Compound	Space group	System	expt.	Functional	Remark	Top optical phonon [cm-1]
anosovite-type Ta₃N₅	-	+1.5% isotropic strain within the (010) plane	Ta3N5 (orthorhombic Ta3N5, Cmcm): highest zone-centre phonon 910 cm⁻¹ (film, 300 K, Raman spectroscopy)	PBEsol	without LO-TO splitting	871
rhombohedral PdAu₂Zn₂	No. 166	-1.5% isotropic strain within the (0001) plane	-	HISS	without LO-TO splitting	193